Computed values

formula; space group; case; observed; functional; remark; result
Sc5In2N7 (scandium indium nitride); R-3m, rhombohedral; +1.5% biaxial strain in the (0001) plane; -; PET-OMat-S (machine-learned potential); -; V/N 12.2 Å3/atom
MgNi2O3; P-3m1; -2% biaxial strain in the (0001) plane; -; DFT-PBEsol; -; lowest zone-center optical phonon frequency (negative if imaginary) 165.4 cm^-1
rhombohedral Al4C3; R-3m; +3% biaxial strain in the (0001) plane; unstrained Al4C3 (R-3m): highest zone-centre phonon 864.4 cm⁻¹ (powder, Raman); DFT-PBE; without LO-TO splitting; maximum zone-center phonon frequency (no LO-TO splitting) 851 cm^-1
intermetallic HfMnGa2; Cmmm, orthorhombic; -; -; PET-OMat-S (machine-learned potential); -; V/N 16.4 Å3/atom
HfGeSi; Fdd2; on the lattice of TiGeSi; -; DFT-PBEsol; -; theoretical energy gap 0.00 eV
Se; P3_121, trigonal; -1% uniaxial strain along [0001]; -; PBE+D3(BJ); -; average lateral strain 0.611 %
Cu2GaAlO4 (copper gallium aluminum oxide); P-3m1, trigonal; -1% uniaxial strain along [0001]; -; PET-MAD-S 1.6+D3(BJ) (machine-learned potential); -; V/N 10.2 Å3/atom
CuSbI4; P2/m; -; -; DFT-r2SCAN; doubtful: it includes the strain energy of another functional's geometry; formation energy -0.37 eV/atom
ordered GaP0.5Sb0.5; P3m1, trigonal; -; -; PET-OMat-S (machine-learned potential); without LO-TO splitting; maximum zone-center phonon frequency (no LO-TO splitting) 319 cm^-1
La2ScAlO6 (lanthanum scandium aluminum oxide); R-3, rhombohedral; on the lattice of Y2ScAlO6; -; HSE03; -; theoretical minimum direct band gap 5.966 eV
ordered W0.8Mo0.2; R-3m, rhombohedral; +1% biaxial strain in the (0001) plane; -; rSCAN; -; theoretical energy gap 0.00 eV
CuSnO2; P4mm; -; -; PBE+D3(BJ); -; V/N 15.5 Å3/atom
zinc-blende ZnSe; -; -; band gap 2.69 eV (bulk, UV-Vis absorption); B3PW91; -; theoretical minimum direct band gap 2.541 eV
Mg2SnSiN4; I-4; +0.75% uniaxial strain along [100]; -; DFT-PBE; -; theoretical minimum direct band gap 2.356 eV
CsLiH4SO5; Cm, monoclinic; -; -; DFT-PBE; -; "shortest bond length from Li to its first coordination sphere 1.953 Å; distance from Li to its farthest first-shell neighbor 1.996 Å"
NbSnC2 (niobium tin carbide); R3m, rhombohedral; -; -; PET-OMAD-S (machine-learned potential); -; bulk modulus 158 GPa
spinel MgGa2O4; Fd-3m, cubic; +2% biaxial strain in the (001) plane; -; DFT-PBE; -; "energy difference ΔE with respect to the unstrained lattice 4.736 meV/atom; mean in-plane normal stress in the tension-positive convention 3.574 GPa"
NbSTe; F-43m; -; -; DFT-PBE; doubtful: the average over energy may be far from the value at the Fermi level itself, and can even change the other way; density of states N(E) averaged over approximately EF ± 0.4 eV 0.695 states/eV per atom
wurtzite AlSb; -; -; AlSb (F-43m): density 4.26 g/cm³ (300 K); DFT-PBEsol; -; "density ρ 4.211 g cm⁻³; average nearest-neighbor distance 2.668 Å; unit cell dimension a 4.349 Å; unit cell dimension c 7.160 Å; average nearest-neighbor distance at the 4-coordinate Al site 2.671 Å"
ZrSiC2; P63mc; +2.4% biaxial strain in the (0001) plane, other dimensions held; -; HSEsol; -; theoretical minimum direct band gap 1.653 eV
rock-salt ScSe; Fm-3m, cubic; -; -; DFT-PBEsol; -; "density of states N(E) averaged over approximately EF ± 0.2 eV 0.587 states/eV per atom; Fermi-surface average of vF 6.723 10⁵ m/s"
NbGe2Sb; R3m, rhombohedral; -; -; DFT (LDA); -; V/N 20.2 Å3/atom
ordered Ge0.7Si0.3; R3m, rhombohedral; -1.5% biaxial strain in the (0001) plane; -; DFT-PBEsol; -; "energy difference ΔE with respect to the unstrained lattice 6.194 meV/atom; mean in-plane normal stress in the tension-positive convention -2.994 GPa"
ZrTiN2; Cmmm; -; -; DFT-r2SCAN; -; distance from Ti to its farthest first-shell neighbor 2.245 Å
Zr2Fe4SnC (zirconium iron tin carbide); P4/mmm, tetragonal; -; -; DFT-PBEsol; -; V/N 12.9 Å3/atom
Ba2CoGaO5 (barium cobalt gallium oxide); Ima2, orthorhombic; -; -; DFT-r2SCAN; -; net magnetic moment μ 0.38 μB/atom
InAlO2; P4/mmm; -; -; r²SCAN+D4; -; theoretical energy gap 0.00 eV
wurtzite InP; P63mc; -; "InP (F-43m): microindentation hardness 540 kgf/mm², longitudinal speed of sound 4.99 km/s, transverse speed of sound 3.1 km/s; InP (zincblende, F-43m): Poisson's ratio 0.369 (300 K, stress and strain within {111} plane; derived from measured elastic constants, ultrasonic wave velocity)"; AM05; -; "elastic stiffness constant C33 126.4 GPa; elastic stiffness constant C44 26.90 GPa; Hill-averaged Poisson ratio 0.284; calculated Vickers hardness (empirical relation) 4.858 GPa; isotropic aggregate VP 4.782 km/s; polycrystalline transverse sound velocity 2.626 km/s"
NaAg4Br5 (sodium silver bromide); C2/m, monoclinic; -; -; WC; doubtful; hole effective mass (harmonic mean over directions) 0.647 m₀
InGaPAs; P3m1, trigonal; -0.8% biaxial strain in the (0001) plane; -; GFN1-xTB (tight binding); without LO-TO splitting; maximum zone-center phonon frequency (no LO-TO splitting) 322 cm^-1
ordered Sn0.5Ge0.5S; Cm, monoclinic; -; -; rSCAN; doubtful: it relaxed to a cell whose proportions differ from the given one's by over 8%; formation energy -0.29 eV/atom
Ba2ZrTiO6 (barium zirconium titanium oxide); P4/mmm, tetragonal; +1.5% shear strain between [001] and [100]; -; DFT-PBEsol; -; "average nearest-neighbor distance 2.176 Å; shortest bond length from Ba to its first coordination sphere 2.874 Å; distance from Ba to its farthest first-shell neighbor 2.909 Å"